When a 2D sheet of 3R-MoS2 (1-layer-thick film) is calculated with LDA, the calculated direct gap Eg,dir is 1.785 eV.
When a 2D sheet of BiSbSe3 (No. 160) (1-layer-thick film) is calculated with HSE06@PBE, the calculated direct gap Eg,dir is 1.474 eV.
Experimentally, bulk HfO2 (monoclinic, P21/c) has a smallest direct gap of 5.61 eV (powder, 300 K, diffuse reflectance). We ran PBE+D3(BJ) on a sheet of HfO2 (P-3m1) (1 layer) and found that its calculated direct gap Eg,dir is 5.124 eV.
When a sheet of ZnWO4 (C2/c) (2 layers) is calculated with r²SCAN0, the calculated direct gap Eg,dir is 5.952 eV.
When AlGaN2 (P3m1) is calculated with GLLB-SC, the calculated direct gap Eg,dir is 4.309 eV.
When In2GaAlSb4(11-20) (No. 156) (4.5 Å thick film) is calculated with LDA, the calculated direct gap Eg,dir is 1.406 eV.
When ZnGeP2 (I-42d) is measured, the smallest direct gap is 2.39 eV (300 K, reflectance spectra). When chalcopyrite ZnGeP2 (I-42d) is calculated with GLLB-SC, the calculated direct gap Eg,dir is 1.978 eV.
Experiment gives bulk Sn3N4 (γ, spinel, Fd-3m) a band gap of 1.6 eV (direct, approximate). We ran PBE on β-Sn3N4(0001) (8.6 Å thick film) (remark: doubtful: the gap is so narrow that the bands may be crossed or inverted) and found that its calculated direct gap Eg,dir is 0.084 eV.
Experiment gives bulk ZnTe (zinc blende, F-43m) a band gap of 2.25 eV. When ZnTe(110) (6.4 Å thick film) is calculated with HSE06@PBE, the calculated direct gap Eg,dir is 2.785 eV.
We ran HSE06 on Na6SbBi(11-20) (No. 187) (13.4 Å thick film) and found that its calculated direct gap Eg,dir is 0.466 eV.
As measured, bulk HgS (α, P3121) has a band gap of 2.03 eV (direct). When wurtzite HgS(10-10) (No. 186) (3.6 Å thick film) is calculated with r2SCAN, the calculated direct gap Eg,dir is 1.164 eV.
When SnGeO4(110) (No. 109) (7.0 Å thick film) is calculated with HSE06, the calculated direct gap Eg,dir is 3.193 eV.
We ran r²SCAN+D3(BJ) on a 2D sheet of Sb2STe2 (No. 12) (2-layer stack) and found that its calculated direct gap Eg,dir is 0.467 eV.
We ran HSE06 on TiGe2O6(001) (No. 5) (17.6 Å thick film) and found that its calculated direct gap Eg,dir is 5.694 eV.
We ran GLLB-SC on ScInN2(001) (No. 141) (9.1 Å thick film) and found that its calculated direct gap Eg,dir is 1.617 eV.
When SnGe3(11-20) (No. 160) (H-terminated 4.2 Å slab) is calculated with r²SCAN+rVV10, the calculated direct gap Eg,dir is 2.222 eV.
When orthorhombic Cd2SnO4(010) (14.9 Å thick film) is calculated with PBEsol, the calculated direct gap Eg,dir is 0.563 eV.
We ran PBE+D3(BJ) on HgSO4 (No. 31) and found that its calculated direct gap Eg,dir is 1.790 eV.
We ran HSE06@PBE on CuPt-ordered GaAlAs2(11-20) (6.1 Å thick film) and found that its calculated direct gap Eg,dir is 1.114 eV.
When SnSi3(11-20) (No. 156) (H-terminated 8.0 Å slab) is calculated with LDA, the calculated direct gap Eg,dir is 1.924 eV.
When a 2D sheet of SnGeSeTe (No. 26) (3-layer stack) is calculated with HSE06@PBE, the calculated direct gap Eg,dir is 1.226 eV.
In experiments on bulk WS2 (P63/mmc), the smallest direct gap is 2.0 eV (300 K, A exciton transition energy, exciton binding not added). We ran PW91 on a 2D sheet of 2H-WS2 (2-layer stack) and found that its calculated direct gap Eg,dir is 1.852 eV.
We ran HSE06@PBE on Ga3AlAs3Sb(010) (No. 8) (6.1 Å thick film) and found that its calculated direct gap Eg,dir is 0.972 eV.
When the (100) surface of Si5C (I-4m2) (7.1 Å film, hydrogen-capped) is calculated with PBEsol+D3(BJ) (remark: doubtful: the gap is so narrow that the bands may be crossed or inverted), the calculated direct gap Eg,dir is 0.129 eV.